[rev-vdW-DF2] Zr4AgAl3 (Pmmm, No. 47): volume = 19.2 Å³ per atom
[vdW-DF-cx] SrZrRhAl (F-43m, No. 216): volume = 19.3 Å³ per atom
[DFT-LDA] IrRhCdPb (F-43m, No. 216): volume = 16.8 Å³ per atom
[GGA-PBEsol] La4Se5S (Pm, No. 6): volume = 28.8 Å³ per atom
[GGA-PBEsol] LaPdMgGa2 (F222, No. 22) (remark: doubtful: it relaxed to a cell whose proportions differ from the given one's by over 8%): volume = 20.2 Å³ per atom
[MACE-MPA-0 (machine-learned potential)] Co2HfGa (P4/mmm, No. 123), +3% equibiaxial strain in (001): volume = 14.0 Å³ per atom
[PET-OMat-S (machine-learned potential)] MgTe (R3m): volume = 34.5 Å³ per atom [lab value: MgTe (P63mc): volume 33.00 Å³/atom (diffraction)]
[DFT-LDA] infinite-layer SrCuO2 (P4/mmm, No. 123), +1.6% equibiaxial strain in (001): volume = 12.7 Å³ per atom
[HSE06+D3(BJ)] HfPtS4 (C2/m, No. 12): volume = 19.3 Å³ per atom
[GGA-PBEsol] Pb5Si3 (P-43m, No. 215): volume = 32.4 Å³ per atom
[MS1] SrZn2 (I41/amd, No. 141): volume = 25.4 Å³ per atom [lab value: SrZn2 (Imma): volume 24.28 Å³/atom (diffraction)]
[DFT-LDA] chalcopyrite magnesium silicon arsenide, -1% equibiaxial strain in (110): volume = 22.6 Å³ per atom
[GGA-PBEsol] cotunnite-type PbBr2 (Pnma), at 4 GPa: volume = 26.6 Å³ per atom [lab value: PbBr2 (Pnma) at ambient pressure: volume 30.32 Å³/atom (diffraction)]
[TM] MgPt5P (P4/mmm, No. 123): volume = 15.0 Å³ per atom
[MACE-MPA-0 (machine-learned potential)] PdNi2InSb (P3m1, No. 156): volume = 16.8 Å³ per atom
[PET-OMAD-S (machine-learned potential)] MgNb2Ir3 (P4/mmm, No. 123): volume = 15.4 Å³ per atom
[r²SCAN] Cd2ZrO4 (Imma, No. 74): volume = 14.3 Å³ per atom
[mBEEF] Mg4BiSbAs2O12 (Amm2, No. 38): volume = 13.2 Å³ per atom
[GGA-PBEsol] Ba2Mn2FeCoP4 (C222, No. 21), external pressure of 9 GPa: volume = 16.0 Å³ per atom
[GGA-PBEsol] hafnium titanate (I-4m2, No. 119): volume = 12.6 Å³ per atom
[r2SCAN+SOC] Sr2In2Si2PN5 (P1, No. 1): volume = 15.9 Å³ per atom
[GGA-PBEsol] MnAu7 (I4/mmm, No. 139): volume = 16.8 Å³ per atom
[r²SCAN] weberite strontium pyroantimonate, -1.6% equibiaxial strain in (001): volume = 13.4 Å³ per atom
[PET-OMAD-S (machine-learned potential)] La2ScZrP4 (P2/m, No. 10): volume = 21.9 Å³ per atom
[r2SCAN+SOC] TaMoSi2As2 (P4mm, No. 99): volume = 15.7 Å³ per atom
[r2SCAN+rVV10] Mo2S3Se (Pm, No. 6): volume = 18.7 Å³ per atom
[r²SCAN] InB3Sb2As2 (Cm, No. 8): volume = 19.2 Å³ per atom
[GGA-PBEsol] LaAgTe (P4/nmm, No. 129): volume = 28.2 Å³ per atom
[CHGNet 0.3.0 (machine-learned potential)] SrRh2As2 (I4/mmm), +1.2% uniaxial strain along [001]: volume = 20.3 Å³ per atom
[AM05] cobalt carbodiimide (P63/mmc, No. 194): volume = 8.5 Å³ per atom
[HSE06+D3(BJ)] Sb2Sc2SeS3Te2 (Cm, No. 8): volume = 24.8 Å³ per atom
[PET-OMAD-S (machine-learned potential)] Zr2RuIn (P4/mmm): volume = 19.4 Å³ per atom